First-principles data

Within r2SCAN+rVV10, La3CAs (Cmcm) is found to have a mean atomic volume of 25.4 Å^3/atom.
Tl$_{2}$CuCdF$_{6}$ (thallium copper cadmium fluoride) (I4/mmm) was studied in r2SCAN meta-GGA, where its mean atomic volume equals 15.5 Å^3/atom.
Within r2SCAN meta-GGA, TlCr3V2S8 (Cm) is found to have a mean atomic volume of 18.5 Å^3/atom.
Sr$_{2}$Ag$_{3}$AuSb$_{4}$ (strontium silver gold antimonide) (P-4m2) was studied in r2SCAN+rVV10, where its mean atomic volume equals 25.6 Å^3/atom.
Within r2SCAN meta-GGA, the U-V-Al compound UV$_{2}$Al$_{20}$ (Fd-3m) is found to have a mean atomic volume of 16.1 Å^3/atom.
Ce$_{2}$ZrS$_{5}$ (cerium zirconium sulfide) (Pnma) was studied in r2SCAN meta-GGA, where its mean atomic volume equals 21.7 Å^3/atom.
Within r2SCAN meta-GGA, Cs$_{2}$SrCd$_{2}$O$_{4}$ (cesium strontium cadmium oxide) (C2/m) is found to have a mean atomic volume of 21.3 Å^3/atom.
Within r2SCAN meta-GGA, RaUSi$_{2}$O$_{8}$ (Cmcm) is found to have a mean atomic volume of 15.2 Å^3/atom.
Zn$_{4}$MnTe$_{5}$ (zinc manganese telluride) (P3m1) was studied in r2SCAN+rVV10, where its mean atomic volume equals 28.7 Å^3/atom.
Within r2SCAN meta-GGA, the Pd-Au-In compound Pd$_{2}$AuIn$_{2}$ (Cmc2$_{1}$) is found to have a mean atomic volume of 18.1 Å^3/atom.
Within r2SCAN meta-GGA, the Ca-Zn-Ga compound Ca$_{3}$Zn$_{4}$Ga$_{2}$ (C2/m) is found to have a mean atomic volume of 21.4 Å^3/atom.
Hf$_{2}$BiAs (hafnium bismuth arsenide) (P6$_{3}$/mmc) was studied in r2SCAN meta-GGA, where its mean atomic volume equals 22.4 Å^3/atom.
CsCd(NO$_{2}$)$_{3}$ (R3) was studied in r2SCAN meta-GGA, where its mean atomic volume equals 14.7 Å^3/atom. In experiments on CsCd(NO2)3 (R3), the volume is 14.77 Å³/atom (diffraction).
Ni2AuSi4 (R-3m) was studied in r2SCAN meta-GGA, where its mean atomic volume equals 14.0 Å^3/atom.
YPO$_{4}$ (Cmcm) was studied in r2SCAN meta-GGA, where its mean atomic volume equals 12.1 Å^3/atom. As measured, YPO4 (I41/amd) has a volume of 11.87 Å³/atom (diffraction).
Within r2SCAN meta-GGA, the Mg-Ga-Al compound MgGa$_{4}$Al$_{3}$ (Pmma) is found to have a mean atomic volume of 17.1 Å^3/atom.
Within r2SCAN meta-GGA, the Ca-Al compound CaAl$_{12}$ (I4/mmm) is found to have a mean atomic volume of 17.6 Å^3/atom.
Within r2SCAN meta-GGA, NaTlMgF$_{6}$ (sodium thallium magnesium fluoride) (P4$_{2}$nm) is found to have a mean atomic volume of 13.5 Å^3/atom.
the Ca-Ni-Sn compound Ca$_{3}$Ni$_{2}$Sn$_{2}$ (Pbcm) was studied in r2SCAN meta-GGA, where its mean atomic volume equals 23.3 Å^3/atom.
Within r2SCAN+U, FePa$_{2}$GeO$_{8}$ (Cmmm) is found to have a mean atomic volume of 12.8 Å^3/atom.
NaAg2PSe4 (I-42m) was studied in r2SCAN+rVV10, where its mean atomic volume equals 24.8 Å^3/atom.
RbK3In2I6 (C2/m) was studied in r2SCAN+rVV10, where its mean atomic volume equals 43.5 Å^3/atom.
the Fe-Pt-Ga compound FePt$_{6}$Ga (P4/mmm) was studied in r2SCAN meta-GGA, where its mean atomic volume equals 14.8 Å^3/atom.
Within r2SCAN+rVV10, TlIn$_{4}$Br$_{5}$ (thallium indium bromide) (Immm) is found to have a mean atomic volume of 35.3 Å^3/atom.
Within r2SCAN meta-GGA, CaCoRuAs$_{2}$ (calcium cobalt ruthenium arsenide) (I-4m2) is found to have a mean atomic volume of 17.7 Å^3/atom.
Within r2SCAN meta-GGA, LiLa2Rh4P3 (P-4m2) is found to have a mean atomic volume of 16.7 Å^3/atom.
W2Al (P-3m1) was studied in r2SCAN meta-GGA, where its mean atomic volume equals 15.5 Å^3/atom.
the Sr-Ir-In-Sn compound Sr$_{2}$Ir$_{4}$InSn$_{3}$ (P-4m2) was studied in r2SCAN meta-GGA, where its mean atomic volume equals 22.2 Å^3/atom.
Within r2SCAN+rVV10, the In-Bi compound In$_{5}$Bi$_{2}$ (C2/m) is found to have a mean atomic volume of 29.2 Å^3/atom.
Within r2SCAN+rVV10, FrHPo (Amm2) is found to have a mean atomic volume of 37.7 Å^3/atom.
Within r2SCAN+rVV10, HgIrCl$_{6}$ (mercury iridium chloride) (C2) is found to have a mean atomic volume of 24.9 Å^3/atom.
Within r2SCAN meta-GGA, Mg6NiAu5 (Cmmm) is found to have a mean atomic volume of 16.9 Å^3/atom.